Ca3Au3PSb2 [P-62m] by DFT-r2SCAN => formation energy -0.8 eV per atom
TiVS₂ [P3̄1m, no. 162] by PET-OMat-S (machine-learned potential) => formation energy -1.2 eV per atom
HfVO4 [P2/c] by DFT-PBEsol => formation energy -3.0 eV per atom
In₂S₃ [Imm2, no. 44] by PBEsol+D3(BJ) (remark: doubtful: it includes the strain energy of another functional's geometry) => formation energy -0.6 eV per atom [expt.: In2S3 (I41/amd): formation enthalpy -85 kcal/mol (298 K)]
AuIn₈ [I4/mmm, no. 139] by DFT-HSE06 (remark: doubtful: it includes the strain energy of another functional's geometry) => formation energy 0.0 eV per atom
Ba₂CrO₃F [P4/nmm, no. 129] by r²SCAN+rVV10 (remark: doubtful: it includes the strain energy of another functional's geometry) => formation energy -3.1 eV per atom
Mg₂Cu₄SiGeS₆Se₂ [Cm, no. 8] by DFT-HSE06 => formation energy -0.7 eV per atom
Li₄SnSiS₆ [P1, no. 1] by DFT-r2SCAN => formation energy -1.1 eV per atom
Cs₃AlGa₂Bi₃H₃ [R3, no. 146] by DFT-HSE06 => formation energy -0.3 eV per atom
GaGeS3 [P-31m] by rev-vdW-DF2 => formation energy -0.5 eV per atom
Mg₂AgInSe₄ [Cm, no. 8] by r²SCAN+rVV10 => formation energy -0.9 eV per atom
Ba₂SrPbO₅ [P4̄2m, no. 111] by DFT-r2SCAN => formation energy -2.3 eV per atom
BaHBrCl [Pm, no. 6] by DFT-PBEsol => formation energy -1.9 eV per atom
FrNa₂LiCu₂P₂ [C2/m, no. 12] by DFT-r2SCAN => formation energy -0.4 eV per atom
Rb₂O₄ICl [C2/m, no. 12] by MACE-MPA-0 (machine-learned potential) => formation energy -0.9 eV per atom
CaGeO₃ wollastonite [P1̄, no. 2] by DFT-r2SCAN => formation energy -2.5 eV per atom [expt.: formation enthalpy -1280 kJ/mol (298 K, thermochemical tables)]
Pt3Cu [P4/mmm] by PET-OMAD-S (machine-learned potential) => formation energy -0.1 eV per atom
Ti₃SnC [P4/mbm, no. 127] by OFR2 (remark: doubtful: it includes the strain energy of another functional's geometry) => formation energy -0.7 eV per atom
PdBiTe [P2₁3, no. 198] by DFT-PBEsol => formation energy -0.4 eV per atom
Hf₅Sn₃B₄N₄ [Cm, no. 8] by DFT-PBEsol => formation energy -0.7 eV per atom
Cd₃HgSe₄ [Pmc2₁, no. 26] by DFT-HSE06 => formation energy -0.7 eV per atom
Ti₂SiAsTe₂ [P4̄m2, no. 115] by HSE06+D3(BJ) (remark: doubtful: it includes the strain energy of another functional's geometry) => formation energy -0.8 eV per atom
Ca₂CdI₆ [P3̄1m, no. 162] by DFT (LDA) (remark: doubtful: it includes the strain energy of another functional's geometry) => formation energy -1.7 eV per atom
TaSn₂S₂Se₄ [C2/m, no. 12], 2D sheet, 1 ML by HSE06+D3(BJ) (remark: doubtful: it includes the strain energy of another functional's geometry) => formation energy -0.5 eV per atom
BeTl₂SiTe₄ [I4̄2m, no. 121] by r²SCAN+SOC (remark: doubtful: it includes the strain energy of another functional's geometry) => formation energy -0.3 eV per atom
WMo₄S₁₀ [Cm, no. 8] by DFT-r2SCAN (remark: doubtful: it includes the strain energy of another functional's geometry) => formation energy -1.0 eV per atom
Sr2Ca2S3O [Imm2] by DFT-r2SCAN => formation energy -2.5 eV per atom
BaCoGa₆ [P4/mmm, no. 123] by DFT (LDA) => formation energy -0.4 eV per atom
Hf₃TiZr₈N₄ [C2/m, no. 12] by DFT-r2SCAN => formation energy -1.1 eV per atom
La₂H₅ [I4₁/amd, no. 141] by DFT-r2SCAN (remark: doubtful: it includes the strain energy of another functional's geometry) => formation energy -0.7 eV per atom
Au2InSn [R3m] by DFT-PBEsol => formation energy -0.1 eV per atom
RhPoBr [C2/m, no. 12] by rVV10 => formation energy -0.4 eV per atom